DFT results

GdScO3 (Pmm2); PBE; atomic volume: 14.5 Å3/atom; vs lab value: GdScO3 (Pnma): volume 12.47 Å³/atom (diffraction)